Compound & Symmetry & System & Theory & Remark & Result & measured \\
\hline
γ-cesium lead triiodide & Pnma, #62 & - & PBEsol & - & cell volume per atom 43.8 Å^3/atom & volume 44.51 Å³/atom (295 K, diffraction) \\
rhombohedral GaO6Sc3 & R-3, #148 & Zn replacing Ga (site 1 of 2), 1 of 4 replaced & HSE06 & doubtful: it includes the strain energy of another functional's geometry & substitution energy E_sub 3.93 eV & - \\
B2 TiRu & Pm-3m & - & vdW-DF-cx & - & electronic density of states near the Fermi level (within about 0.4 eV) 0.304 states/eV per atom & - \\
tetragonal CrV5W2 & I4/mmm, #139 & - & MACE-MPA-0 (machine-learned potential) & - & formation enthalpy -0.04 eV atom⁻¹ & - \\
TaW3N4 & P-6m2 & C substituting for N (next to 3 Ta and 3 W), 1 in 16 & r2SCAN & - & electronic density of states near the Fermi level (within about 0.4 eV) 0.414 states/eV per atom & - \\
rhombohedral FeLa2LiO6 & R-3, #148 & Cd replacing Li, 1 of 4 replaced & r2SCAN & not the ground state & lattice constant a 5.526 Å; length of lattice vector c 13.22 Å; mean dopant-site bond length (CN = 6) 2.172 Å; atomic volume change ΔΩ/Ω0 3.959 % & - \\
monoclinic Al3GaS2SeTe & Pm, #6 & - & PBEsol & - & vt (polycrystal) 2.015 km/s; Debye characteristic temperature from elastic data 227.8 K & - \\
Cd4OF6 & P42/nmc & Cl substituting for F (site 1 of 2), 1 in 24 & HSE06 & - & substitution energy E_sub 2.60 eV & - \\